First-principles data

| Compound | Symmetry | Case | Functional | Remark | Result | measured |
|---|---|---|---|---|---|---|
| Li | - | (0001) film, about 10 Å thick, with Ag for the outermost Li | PW91 | - | theoretical E_gap 0.0 eV | - |
| YbMg₂Sb₂ | No. 164 | (0001)-oriented surface, 14.8 Å thick film | HSE03 | 4f levels left out | EA 2.6 eV | - |
| Cu₃In₂AlO₆ | No. 12 | (010)-oriented surface, 14.4 Å thick film | DFT-LDA | doubtful: it includes the strain energy of another functional's geometry | surface formation energy 1.2 J m-2 | - |
| rutile-type NiF₂ | - | neutral F interstitial (Fᵢ), cell size N_atoms = 24 | PBEsol+U | - | theoretical energy separation between the highest filled and lowest empty states 0.439 eV | - |
| In8TeSeS6 | Cm | Sn substituting for In (site 2 of 6), 12.5% Sn | GGA-PBE | - | a 9.324 Å; unit-cell parameter b 8.186 Å; lattice parameter c 12.14 Å; average bond length at the dopant site (4 nearest neighbors) 2.854 Å; change in cell volume per atom -3.980 % | - |
| Pb2STe | R-3m | Se substituting for S, 1 in 7 | PBE0@PBE | - | theoretical largest energy gap near the Fermi level 1.628 eV; theoretical energy separation between the highest filled and lowest empty states 1.628 eV | - |
| InGaAlP3 | Cm | (010) surface, 6.0 Å film | GGA-PBE | - | surface formation energy 0.8 J m-2 | - |
| CsBi₂ | No. 227 | Sb incorporated on the Bi sublattice (SbBi), 25% Sb substitution | WC | doubtful | electronic density of states near the Fermi level (within about 0.4 eV) 0.586 states/eV per atom | - |
| InAg₂Sb | No. 25 | - | PET-OMAD-S (machine-learned potential) | doubtful: the cell and its end members may not have kept one structure | ΔE_mix vs. Pmm2 Ag₃Sb and Pmm2 In₃Sb 15.09 meV atom⁻¹ | - |
| LuScTaNbO₈ | No. 3 | - | GGA-PBE | - | bulk modulus B0 157 GPa | - |
| Zr₃ScB₂C₄ | No. 38 | - | r²SCAN | - | electronic density of states near the Fermi level (within about 0.4 eV) 0.255 states/eV per atom; ΔE_mix vs. I4/mmm Sc₂BC₂ and I4/mmm Zr₂BC₂ -22.17 meV atom⁻¹ | - |
| AuTlGa | No. 74 | - | PET-OMAD-S (machine-learned potential) | - | V/N 21 Å³/atom | - |
| C | No. 148 | (101̄1)-oriented surface, hydrogen-terminated film, 13.4 Å thick | r²SCAN | - | excess energy per unit surface area vs. the bulk and free H₂ molecules -1.683 J m-2 | - |
| Mo₆CoNiB₆ | No. 12 | - | MACE-MPA-0 (machine-learned potential) | - | polycrystalline shear wave velocity 4.492 km s⁻¹; θD from elastic constants 686.2 K | - |
| CoNiAl2 | P4/mmm | (110) surface, 4.1 Å film | GGA-PBEsol | doubtful: it includes the strain energy of another functional's geometry | surface formation energy 2.2 J m-2 | - |
| cinnabar CdTe | P3121 | (10-10) surface, 5.2 Å film | PBE+D3 | - | valence band maximum below the vacuum level 5.2 eV | CdTe (phase not stated): ionisation energy = 5.78 eV (p-type, quoted as hole affinity) |
| Sc3InN4 | P4/mmm | (110) surface, 6.8 Å film | DFT-LDA | - | theoretical E_gap 1.0 eV | - |
| Ca₂N | No. 166 | (112̄0)-oriented surface, 5.3 Å thick film | GGA-PBE | - | vacuum work function 2.4 eV | Ca2N (R-3m): work function = 2.6 eV (photoemission) |
| BaCu₂B₂O₆ | No. 140 | - | MACE-MPA-0 (machine-learned potential) | not the ground state | E_f -2.0 eV/atom | - |
| SnSiGe₂ | No. 31 | (100)-oriented surface, hydrogen-terminated film, 10.3 Å thick | GGA-PBEsol | - | excess energy per unit surface area vs. the bulk and free H₂ molecules 0.287 J m-2 | - |
| NaO₂ | - | slab cut parallel to the (010) plane, ~8 Å thick, outermost O replaced by N | optB86b-vdW | - | electronic density of states near the Fermi level (within about 0.2 eV) 1.042 states/eV per atom | - |
| W₂Ta | No. 164 | (101̄0)-oriented surface, 11.8 Å thick film | GGA-PBE | - | surface formation energy 3.4 J m-2 | - |
| AuAg | No. 166 | (101̄0)-oriented surface, 5.9 Å thick film | GGA-PBEsol | - | electronic density of states near the Fermi level (within about 0.2 eV) 0.396 states/eV per atom | - |
| Ge₄SnSiN₈ | No. 82 | - | GGA-PBEsol | doubtful: it includes the strain energy of another functional's geometry | E_f -0.3 eV/atom | - |